Nb4C3Si MAX phase, -2% [0001] uniaxial strain by DFT (r2SCAN) → unit-cell parameter a 3.213 Å, lattice constant c 22.32 Å, mass density 7.252 g/cm³, avg. NN distance rNN 2.267 Å, shortest C nearest-neighbour distance 2.193 Å, first-shell C bond distance (max.) 2.264 Å
trigonal strontium titanium tin sulfide (Sr2TiSnS6) in P-3m1, trigonal by DFT (PBEsol) → unit-cell parameter a 6.623 Å, lattice constant c 5.866 Å, mass density 3.981 g/cm³, avg. NN distance rNN 2.630 Å
Ga5BN3P3 in Cm by DFT (PBEsol) → unit-cell parameter a 12.61 Å, b-axis lattice constant 3.417 Å, lattice constant c 8.270 Å, mass density 4.805 g/cm³, avg. NN distance rNN 1.965 Å, β (conventional cell) 106.4 °
tetragonal intermetallic Fe2CoNi in P4mm, tetragonal, +4.5% [110] uniaxial strain by DFT (PBEsol) → unit-cell parameter a 2.953 Å, lattice constant c 15.44 Å, mass density 8.488 g/cm³, avg. NN distance rNN 2.413 Å, shortest Fe nearest-neighbour distance 2.400 Å, first-shell Fe bond distance (max.) 2.953 Å
SnSi7C8 in R3m, -0.5% biaxial strain in the (0001) plane by DFT (PBE) → unit-cell parameter a 3.140 Å, lattice constant c 62.29 Å, mass density 3.853 g/cm³, avg. NN distance rNN 1.902 Å, shortest Si nearest-neighbour distance 1.852 Å, first-shell Si bond distance (max.) 1.920 Å
orthorhombic niobium tungsten molybdenum selenide (NbWMo2Se8) in Pmm2, orthorhombic, +1.6% (010) biaxial strain by PBE+D3(BJ) → unit-cell parameter a 3.370 Å, b-axis lattice constant 12.54 Å, lattice constant c 5.838 Å, mass density 7.408 g/cm³, avg. NN distance rNN 2.549 Å, shortest Mo nearest-neighbour distance 2.546 Å
KBaMnO3 in Cmce by PBE+U → unit-cell parameter a 5.951 Å, b-axis lattice constant 11.52 Å, lattice constant c 13.02 Å
tetragonal calcium hafnium nickel carbide (CaHfNi2C2) in P-4m2, tetragonal, -1% (001) biaxial strain by DFT-LDA → unit-cell parameter a 3.493 Å, lattice constant c 6.598 Å, mass density 7.426 g/cm³, avg. NN distance rNN 1.968 Å, shortest C nearest-neighbour distance 1.748 Å, first-shell C bond distance (max.) 1.748 Å
trigonal tantalum tungsten molybdenum nitride (TaW3Mo2N6) in P3m1, trigonal, +1.6% (0001) biaxial strain by DFT (r2SCAN) → unit-cell parameter a 2.925 Å, lattice constant c 17.07 Å, mass density 13.24 g/cm³, avg. NN distance rNN 2.191 Å, shortest Mo nearest-neighbour distance 2.220 Å, first-shell Mo bond distance (max.) 2.249 Å
rhombohedral manganese cadmium telluride (MnCdTe2) in R3m, rhombohedral, at 2 GPa by DFT (PBEsol) (remark: not the ground state) → unit-cell parameter a 4.464 Å, lattice constant c 21.48 Å, mass density 5.678 g/cm³, avg. NN distance rNN 2.685 Å, shortest Te nearest-neighbour distance 2.646 Å, first-shell Te bond distance (max.) 2.772 Å
orthorhombic GaIn2AsSb2 in Imm2, orthorhombic, +1.5% [010] uniaxial strain by DFT (PBE) → unit-cell parameter a 4.481 Å, b-axis lattice constant 13.70 Å, lattice constant c 6.285 Å, mass density 5.319 g/cm³, avg. NN distance rNN 2.666 Å, shortest Sb nearest-neighbour distance 2.700 Å
tetragonal Ag2MgSiS4 in I-4, tetragonal by DFT (PBEsol) → unit-cell parameter a 5.606 Å, lattice constant c 10.72 Å, mass density 3.907 g/cm³, avg. NN distance rNN 2.271 Å, shortest Mg nearest-neighbour distance 2.439 Å, first-shell Mg bond distance (max.) 2.439 Å
rhombohedral In4NP2As in R3m, rhombohedral by DFT (PBE) → unit-cell parameter a 4.097 Å, lattice constant c 40.46 Å, mass density 5.169 g/cm³, avg. NN distance rNN 2.451 Å
SrZn2Ge2 in I4/mmm by DFT (r2SCAN) → unit-cell parameter a 4.386 Å, lattice constant c 10.54 Å, mass density 5.960 g/cm³, avg. NN distance rNN 2.719 Å; vs experiment: a = 4.37, c = 10.61 Å
Chevrel-phase Mo6NdSe8 by DFT (PBEsol) → unit-cell parameter a 9.348 Å, lattice constant c 11.93 Å, mass density 7.461 g/cm³, avg. NN distance rNN 2.546 Å; vs experiment: a = 9.47, c = 11.93 Å (rhombohedral, hexagonal axes)
trigonal gallium aluminum nitride (GaAlN2) in P3m1, trigonal, -2.25% [11-20] uniaxial strain by DFT-LDA → unit-cell parameter a 3.123 Å, lattice constant c 5.080 Å, mass density 4.899 g/cm³, avg. NN distance rNN 1.889 Å, shortest Ga nearest-neighbour distance 1.909 Å, first-shell Ga bond distance (max.) 1.941 Å
15R-SiC in R3m, +1.5% biaxial strain in the (0001) plane by DFT (PBEsol) → unit-cell parameter a 3.128 Å, lattice constant c 37.67 Å, mass density 3.128 g/cm³, avg. NN distance rNN 1.895 Å, shortest Si nearest-neighbour distance 1.892 Å, first-shell Si bond distance (max.) 1.910 Å; vs experiment: unstrained SiC (15R, R3m): a = 3.08, c = 37.801 Å, density = 3.21 g/cm³
VNbO4 in Cmmm by DFT (PBE) → unit-cell parameter a 6.623 Å, b-axis lattice constant 6.731 Å, lattice constant c 2.999 Å, mass density 5.164 g/cm³, avg. NN distance rNN 2.000 Å
orthorhombic tin lead germanide (SnPbGe2) in Pmn21, orthorhombic, -2% (001) biaxial strain by DFT (r2SCAN) → unit-cell parameter a 4.315 Å, b-axis lattice constant 8.643 Å, lattice constant c 6.352 Å, mass density 6.605 g/cm³, avg. NN distance rNN 2.659 Å, shortest Pb nearest-neighbour distance 2.711 Å
MnNiP2O8 in P21/m by PBE+U → unit-cell parameter a 4.765 Å, b-axis lattice constant 5.750 Å, lattice constant c 9.829 Å, β (conventional cell) 90.60 °
orthorhombic SnPbSTe in Pmm2, orthorhombic, +1.5% (001) biaxial strain by DFT (r2SCAN) → unit-cell parameter a 4.376 Å, b-axis lattice constant 6.301 Å, lattice constant c 4.629 Å, mass density 6.316 g/cm³, avg. NN distance rNN 2.948 Å, shortest Pb nearest-neighbour distance 3.164 Å
monoclinic intermetallic ScNbVMo in Pm, monoclinic, +1.5% [100] uniaxial strain by DFT (PBE) → unit-cell parameter a 2.869 Å, b-axis lattice constant 4.414 Å, lattice constant c 5.505 Å, mass density 6.900 g/cm³, avg. NN distance rNN 2.699 Å, shortest Sc nearest-neighbour distance 2.781 Å
trigonal cadmium zinc oxide (CdZnO2) in P3m1, trigonal, -1% (0001) biaxial strain by DFT (PBEsol) → unit-cell parameter a 3.346 Å, lattice constant c 5.691 Å, mass density 6.314 g/cm³, avg. NN distance rNN 2.013 Å, shortest Zn nearest-neighbour distance 1.935 Å, first-shell Zn bond distance (max.) 2.023 Å
hexagonal BAs in P63/mmc, hexagonal, at 3 GPa by rev-vdW-DF2 → unit-cell parameter a 3.368 Å, lattice constant c 6.812 Å, mass density 4.255 g/cm³, avg. NN distance rNN 1.944 Å, As-site bond length averaged over the 3 nearest neighbours 1.944 Å; vs experiment: BAs (zincblende, F-43m) at ambient pressure: density = 5.22 g/cm³ (300 K)
trigonal InVCSn in P3m1, trigonal, at 0.5 GPa by DFT (PBE) → unit-cell parameter a 3.465 Å, lattice constant c 7.613 Å, mass density 6.219 g/cm³, avg. NN distance rNN 2.156 Å, shortest Sn nearest-neighbour distance 2.872 Å, first-shell Sn bond distance (max.) 2.888 Å
tetragonal hafnium tantalum carbide (Hf2TaC3) in I4/mmm, tetragonal by DFT (PBEsol) → unit-cell parameter a 3.218 Å, lattice constant c 13.62 Å, mass density 13.51 g/cm³, avg. NN distance rNN 2.245 Å
Sn2PtS3Se3 in Cm, +1.6% biaxial strain in the (001) plane by r2SCAN+rVV10 → unit-cell parameter a 19.42 Å, b-axis lattice constant 3.762 Å, lattice constant c 5.780 Å, mass density 6.021 g/cm³, avg. NN distance rNN 2.535 Å, shortest Se nearest-neighbour distance 2.520 Å
monoclinic tantalum niobium nitride (TaNbN2) in Pm, monoclinic, -2% [100] uniaxial strain by DFT (r2SCAN) → unit-cell parameter a 5.116 Å, b-axis lattice constant 2.921 Å, lattice constant c 9.109 Å, mass density 11.05 g/cm³, avg. NN distance rNN 2.068 Å, shortest Nb nearest-neighbour distance 2.159 Å
trigonal hafnium titanium tungsten nitride (HfTi2W3N6) in P3m1, trigonal by DFT (r2SCAN) → unit-cell parameter a 2.890 Å, lattice constant c 16.96 Å, mass density 12.31 g/cm³, avg. NN distance rNN 2.174 Å, shortest W nearest-neighbour distance 2.191 Å, first-shell W bond distance (max.) 2.211 Å
orthorhombic intermetallic MoAl in Cmmm, orthorhombic, +1.5% [100] uniaxial strain by DFT (r2SCAN) → unit-cell parameter a 3.328 Å, b-axis lattice constant 4.311 Å, lattice constant c 4.237 Å, mass density 6.716 g/cm³, avg. NN distance rNN 2.694 Å, shortest Al nearest-neighbour distance 2.694 Å
tetragonal yttrium scandium indium nitride (YSc2InN4) in I4/mmm, tetragonal, -3% [110] uniaxial strain by DFT (PBE) → unit-cell parameter a 4.630 Å, lattice constant c 9.399 Å, mass density 5.766 g/cm³, avg. NN distance rNN 2.315 Å, shortest In nearest-neighbour distance 2.315 Å, first-shell In bond distance (max.) 2.360 Å
chalcopyrite InAgSe2 in I-42d, tetragonal, -1% (001) biaxial strain by DFT (PBEsol) → unit-cell parameter a 6.001 Å, lattice constant c 12.06 Å, mass density 5.822 g/cm³, avg. NN distance rNN 2.601 Å, shortest Ag nearest-neighbour distance 2.599 Å, first-shell Ag bond distance (max.) 2.599 Å; vs experiment: unstrained InAgSe2 (chalcopyrite, I-42d): a = 6.102, c = 11.69 Å (298 K), density = 5.81 g/cm³ (X-ray)